r2SCAN meta-GGA run on TiPtCuAl3 (Amm2), at 6 GPa finished: density of states N(E) averaged over approximately EF ± 0.2 eV = 0.412 states/eV per atom
optB88-vdW run on ordered AlP0.4As0.6 (R3m) finished: CBM effective mass = 0.34 m_e
GGA-PBE run on zinc-blende gallium arsenide finished: volume per atom = 24 Å3/atom [observed: volume 22.59 Å³/atom (diffraction)]
GGA-PBEsol run on TiGeC2 (P63mc), +1.6% biaxial strain in the (0001) plane, other dimensions held finished: total energy per atom referenced to zero strain = 8.249 meV atom⁻¹, average in-plane stress (σxx + σyy)/2 (tensile > 0) = 6.266 GPa
DFT-LDA run on PtNiAl3 (P3m1) finished: density of states N(E) averaged over approximately EF ± 0.2 eV = 0.207 states/eV per atom
MACE-MPA-0+D3(BJ) (machine-learned potential) run on WMoS4 (R3m), +1.2% biaxial strain in the (0001) plane finished: total energy per atom referenced to zero strain = 5.256 meV atom⁻¹, average in-plane stress (σxx + σyy)/2 (tensile > 0) = 3.890 GPa
GLLB-SC run on ordered PbHf0.5Ti0.5O3 (P4mm) finished: calculated minimum direct energy gap = 4.435 eV
PBE+D3(BJ) run on W2SeTe3 (P-3m1) finished: calculated minimum direct energy gap = 0.647 eV
optB88-vdW run on TiSe2 (titanium diselenide) (P-3m1), using the SnSe2 cell parameters (remark: doubtful) finished: density of states N(E) averaged over approximately EF ± 0.2 eV = 0.304 states/eV per atom
GGA-PBE run on BaCO3 (barium carbonate) (P6_3/mmc) finished: calculated band gap = 4.0 eV
GGA-PBE run on ordered Sn0.125Si0.875 (Cm), uniaxial strain ∥ [100]: +4.5% (remark: doubtful: the gap is so narrow that the bands may be crossed or inverted) finished: calculated band gap = 0.0 eV
MACE-MPA-0 (machine-learned potential) run on Ag2AuSn (Pmm2) finished: lowest zone-centre optic mode frequency (negative when imaginary) = 42.21 cm-1
PBE+U run on EuNi7In6 (Ibam) finished: maximum local spin moment = 6.730 μB
GGA-PBEsol run on FeCo2Te4 (C2/m), P = 5 GPa finished: volume per atom = 19 Å3/atom
DFT-LDA run on rock-salt RbH (Fm-3m) finished: calculated minimum direct energy gap = 2.496 eV [observed: band gap 4.91 eV (powder, optical transmission)]
DFT-LDA run on Au4PbSiP2Sb2 (Amm2) finished: calculated band gap = 0.0 eV